Computed values

With r²SCAN+rVV10, we obtain for Ca3Mg2Cu2Sb4 (space group P-3m1) an average second-order on-site IFC of Ca atoms of 58 N/m, an average second-order on-site IFC of Mg atoms of 84 N/m, an average second-order on-site IFC of Cu atoms of 63 N/m and an average second-order on-site IFC of Sb atoms of 110 N/m. Calculations on M′-type NdTaO4 (for T = 600 K) with r2SCAN yield a phonon frequency at 50% of cumulative κ_lat (grain size 100 nm) of 82 1/cm and a phonon frequency at 90% of cumulative κ_lat (grain size 100 nm) of 418 1/cm. With r2SCAN, we obtain for HfRuIrGa (space group F-43m) (remark: may be too low, without LO-TO splitting) a max. phonon frequency of 236 1/cm. Calculations on Ca2(O2)Br3 (space group C2/m) with r²SCAN+rVV10 yield a max. phonon frequency of 1161 1/cm, a DOS-weighted average phonon frequency ω_av of 200 1/cm, a first-moment Debye temperature of 384 K, a width of the widest forbidden frequency range between phonon bands of 733 1/cm, an energy of zero-point lattice vibrations of 37.2 meV per atom and a constant-volume specific heat (Cv, 298 K) of 0.448 J/(g K). Calculations on Tl2MoCl6 (space group I4/mmm) with r²SCAN+U+rVV10 yield a mean atomic volume of 26.0 Å³/atom. With r²SCAN+rVV10, we obtain for ordered CdTe0.8Se0.2 (space group P3m1) a Cd–Se nearest-neighbor distance of 2.65 Å and a Cd–Te nearest-neighbor distance of 2.81 Å. With PBEsol + SOC, we obtain for TiW7 (space group P4/mmm) a ρ_a(300 K) of 5.8 μΩ-cm and a resistivity parallel to c at 300 K of 5.5 μΩ-cm. With r²SCAN+rVV10, we obtain for AlTe (space group C2/m) (for T = 300 K) a wavenumber below which vibrational modes carry 50% of the heat current of 40 1/cm and a wavenumber below which vibrational modes carry 90% of the heat current of 84 1/cm. Calculations on BiMnS2Br (space group C2/m) with r²SCAN and PBEsol+U yield an optical dielectric constant of 8.46, a lattice contribution to the permittivity ε_latt of 21.7, a RI of 2.91, a Δn of 0.427, a below-gap reflectance of 0.239 and an electronic contribution to the polarizability of 20.2 Å³ per formula unit. Calculations on CaNb2O6 (space group Pbcn) with r2SCAN yield an elastic compliance S11 at 0 K of 7.10 1/TPa, an elastic compliance S22 at 0 K of 11.0 1/TPa, an elastic compliance S33 at 0 K of 6.10 1/TPa, an elastic compliance S12 at 0 K of -2.36 1/TPa, an elastic compliance S13 at 0 K of -2.68 1/TPa and an elastic compliance S23 at 0 K of -1.91 1/TPa. Calculations on ordered ZnSe0.25S0.75 (space group R3m) with r2SCAN yield a phonon free energy F_ph(50 K) of 36 meV per atom, a phonon free energy F_ph(100 K) of 33 meV per atom, a phonon free energy F_ph(200 K) of 16 meV per atom, a phonon free energy F_ph(298 K) of -11 meV per atom, a phonon free energy F_ph(600 K) of -137 meV per atom and a phonon free energy F_ph(1000 K) of -362 meV per atom. With r2SCAN, we obtain for Zr2Ni2GaBi (space group I-42d) (remark: signs depend on the cell's orientation) an e14 coefficient of -0.09 C/m2 and an e36 coefficient of -0.03 C/m2. Calculations on GaSi3C3N (space group Pm) with r2SCAN (remark: signs depend on the cell's orientation) yield a piezoelectric strain tensor component d31 of -0.1 pC/N, a piezoelectric strain tensor component d32 of 0.2 pC/N, a piezoelectric strain tensor component d33 of -0.5 pC/N and a piezoelectric strain tensor component d35 of -0.7 pC/N. In experiments on KBi2 (Fd-3m), the Debye temperature is 123.4 K (single crystal, calorimetric, low-temperature specific heat). With r²SCAN+rVV10, we obtain for KBi2 (space group Fd-3m) a max. phonon frequency of 109 1/cm, a DOS-weighted average phonon frequency ω_av of 68 1/cm, a first-moment Debye temperature of 131 K, a width of the widest forbidden frequency range between phonon bands of 0 1/cm, an energy of zero-point lattice vibrations of 12.7 meV per atom and a constant-volume specific heat (Cv, 298 K) of 0.162 J/(g K). Calculations on MgNiPdF6 (space group P42nm) with r²SCAN+U and HSE06 yield an elastic stiffness C11 of 129 GPa, an elastic stiffness C12 of 108 GPa, an elastic stiffness C13 of 83.2 GPa, an elastic stiffness C33 of 194 GPa, an elastic stiffness C44 of 32.7 GPa and an elastic stiffness C66 of 93.2 GPa. Calculations on MnZrSe3 (space group C2/m) (at 300 K) with r2SCAN yield a wavenumber below which vibrational modes carry 50% of the heat current of 31 1/cm and a wavenumber below which vibrational modes carry 90% of the heat current of 101 1/cm.